monoclinic Sc₂YN₃ (space group C2/m, monoclinic), +1.5% equibiaxial strain in (001) by DFT (PBE) -> unit cell dimension a 5.785 Å, b 10.02 Å, unit-cell parameter c 5.668 Å, crystal density 4.745 g/cm³, average nearest-neighbor distance ⟨dNN⟩ 2.302 Å, minimum distance from Y to its nearest neighbors 2.394 Å
orthorhombic Ti₃LiO₄ (space group Cmmm, orthorhombic), P = 15 GPa by r2SCAN meta-GGA -> unit cell dimension a 5.864 Å, b 8.079 Å, unit-cell parameter c 2.882 Å, crystal density 5.219 g/cm³, average nearest-neighbor distance ⟨dNN⟩ 1.990 Å, minimum distance from O to its nearest neighbors 1.917 Å
KSnAs (space group P63mc) by DFT (PBEsol) -> unit cell dimension a 4.103 Å, unit-cell parameter c 12.74 Å, crystal density 4.162 g/cm³, average nearest-neighbor distance ⟨dNN⟩ 2.903 Å [observed: a = 4.1, c = 12.824 Å (298 K, powder XRD)]
trigonal AlGa₂BAs₄ (space group P3m1, trigonal) by DFT (PBEsol) -> unit cell dimension a 3.833 Å, unit-cell parameter c 12.81 Å, crystal density 4.857 g/cm³, average nearest-neighbor distance ⟨dNN⟩ 2.308 Å, minimum distance from Ga to its nearest neighbors 2.392 Å, longest center-to-vertex distance in the Ga coordination polyhedron 2.452 Å